Q: What does TPSS give for a neutral Br vacancy in NaYAsBr (space group P4/mmm) (32-site supercell)?
A: The density of states within about 0.4 eV of the Fermi energy is 0.130 states/eV per atom.

Q: What does PBE give for GaAlAsBi (space group R3m)?
A: The density of states within about 0.4 eV of the Fermi energy is 0.065 states/eV per atom.

Task: estimate the LDA result for a neutral Mg vacancy in MgSc (space group R-3m) (32-atom cell).
Answer: density of states within about 0.4 eV of the Fermi energy 1.208 states/eV per atom

Task: estimate the GFN1-xTB (tight binding) result for a P-for-C substitution (site 3 of 4) in Si2CGe (space group P3m1) (sublattice concentration 1/12).
Answer: density of states within about 0.4 eV of the Fermi energy 0.133 states/eV per atom

Q: What does LDA give for TaSi3C2Ge2 (space group Pm)?
A: The density of states within about 0.4 eV of the Fermi energy is 0.213 states/eV per atom.

Q: What does RPBE give for ordered Hf0.5Zr0.5H2 (space group C2/m)?
A: The density of states within about 0.4 eV of the Fermi energy is 0.218 states/eV per atom.

Q: What does r2SCAN give for a Pb-for-Bi substitution in bismuth ruthenium oxide BiRuO3 (space group R3c) (sublattice concentration 1/6)?
A: The density of states within about 0.4 eV of the Fermi energy is 0.654 states/eV per atom.

Q: What does LDA give for intermetallic CuAuIn2 (space group Cmmm)?
A: The density of states within about 0.4 eV of the Fermi energy is 0.387 states/eV per atom.

Q: What does LDA give for Ag2MgZn3 (space group Cmcm)?
A: The density of states within about 0.4 eV of the Fermi energy is 0.208 states/eV per atom.

Q: What does r2SCAN give for the neutral O interstitial in A15 Mo3Os (32-site supercell)?
A: The density of states within about 0.4 eV of the Fermi energy is 0.847 states/eV per atom.

Task: estimate the LDA result for Rh (space group Fm-3m).
Answer: density of states within about 0.4 eV of the Fermi energy 1.352 states/eV per atom, ħω_p (directional average) 10.25 eV and direction-averaged ρλ 3.204 10⁻¹⁶ Ω m²
In the lab, it shows a plasma energy of 5.19 eV (from infrared Drude fit, optical). In the lab, Rh (Fm-3m) shows a product of resistivity and mean free path of 4.5 10⁻¹⁶ Ω m² (film, by Fuchs' model, Fuchs-Sondheimer fit of resistivity against thickness).

Q: What does revPBE give for neutral antisite Pd on the Se sublattice in pyrite-type PdSe2 (24-site supercell)?
A: The density of states within about 0.4 eV of the Fermi energy is 0.586 states/eV per atom.

Q: What does PBEsol give for an Al-for-Si substitution (site 1 of 2) in TiSi2TaC4 (space group P3m1) (with 25% aluminum)?
A: The density of states within about 0.4 eV of the Fermi energy is 0.289 states/eV per atom.

Q: What does GFN1-xTB (tight binding) give for Si2C (space group C2221)?
A: The density of states within about 0.4 eV of the Fermi energy is 0.070 states/eV per atom and the mixing enthalpy (reference states: Si and C, both in space group P43212) is 63.04 meV/atom.

Task: estimate the rev-vdW-DF2 result for a Sb-for-Ge substitution in calcium tin germanide Ca2SnGe2 (space group P4/mbm) (with 25% antimony).
Answer: density of states within about 0.4 eV of the Fermi energy 0.368 states/eV per atom

Q: What does PBE give for 1T-PtSe2 (+1.6% biaxial strain in the (0001) plane)?
A: The density of states within about 0.4 eV of the Fermi energy is 0.256 states/eV per atom.

Task: estimate the PBE result for a B-for-Si substitution (next to 4 C) in Si4C3Ge (space group Pm) (sublattice concentration 1/16).
Answer: density of states within about 0.4 eV of the Fermi energy 0.085 states/eV per atom

Task: estimate the PBEsol result for Mn8Ru4Si3Ge (space group P-43m) (remark: doubtful).
Answer: density of states within about 0.4 eV of the Fermi energy 0.483 states/eV per atom, largest local magnetic moment (spin contribution) 2.529 μB and mixing enthalpy with respect to F-43m Mn2RuSi and F-43m Mn2RuGe 1.643 meV/atom

Task: estimate the PBE result for Be2YNbSiGe (space group P3m1).
Answer: density of states within about 0.4 eV of the Fermi energy 0.246 states/eV per atom

Q: What does PBE give for the titanium vanadium tungsten silicide Ti3VWSi3 (space group P6322) (remark: doubtful: the average over energy may be far from the value at the Fermi level itself, and can even change the other way)?
A: The density of states within about 0.4 eV of the Fermi energy is 0.710 states/eV per atom.

Q: What does r2SCAN give for intermetallic Ti3Co4Al5 (space group Pm)?
A: The density of states within about 0.4 eV of the Fermi energy is 0.685 states/eV per atom.

Q: What does PBEsol give for N substituting for B in Fe2AlB2 (space group Cmmm) (25% N)?
A: The density of states within about 0.4 eV of the Fermi energy is 0.625 states/eV per atom, the spin polarization ratio near the Fermi energy is -7.08 %, the net spin magnetisation per cell is 2.668 μB and the largest local magnetic moment (spin contribution) is 1.043 μB.

Task: estimate the PBEsol result for the ruthenium vanadium oxide RuVO4 (space group P21/c).
Answer: density of states within about 0.4 eV of the Fermi energy 0.854 states/eV per atom

Task: estimate the PBE result for a Ge-for-Sb substitution in ordered In0.5Al0.5P0.5Sb0.5 (space group R3m) (with 25% germanium).
Answer: density of states within about 0.4 eV of the Fermi energy 0.149 states/eV per atom

Q: What does PBE give for a Ta-for-Ti substitution (site 1 of 2) in ordered TiSi0.75Ge0.25 (space group P2/m) (with 25% tantalum)?
A: The density of states within about 0.4 eV of the Fermi energy is 0.584 states/eV per atom.

Q: What does PBE give for an Ag-for-Cu substitution in intermetallic TiCuAl4 (space group I-4m2) (sublattice concentration 1/4)?
A: The density of states within about 0.4 eV of the Fermi energy is 0.458 states/eV per atom.

Q: What does optB88-vdW give for 1T-TiS2 (space group P-3m1)?
A: The density of states within about 0.4 eV of the Fermi energy is 0.202 states/eV per atom.

Q: What does PBE+D3(BJ) give for NbWSSe3 (space group P3m1) (remark: doubtful)?
A: The density of states within about 0.4 eV of the Fermi energy is 0.413 states/eV per atom.

Q: What does revPBE+SOC give for intermetallic PtNiAl4 (space group I422)?
A: The density of states within about 0.4 eV of the Fermi energy is 0.406 states/eV per atom.

Q: What does rev-vdW-DF2 give for YRe2GeC (space group Cmcm)?
A: The density of states within about 0.4 eV of the Fermi energy is 0.543 states/eV per atom.

Task: estimate the PBEsol result for neutral antisite Al on the Ni sublattice in L21-Ni2TiAl (32-site supercell).
Answer: density of states within about 0.4 eV of the Fermi energy 0.718 states/eV per atom

Task: estimate the LDA result for a Ta-for-Hf substitution (site 1 of 2) in hafnium niobium nitride Hf4NbN5 (space group R-3m) (with 25% tantalum).
Answer: density of states within about 0.4 eV of the Fermi energy 0.317 states/eV per atom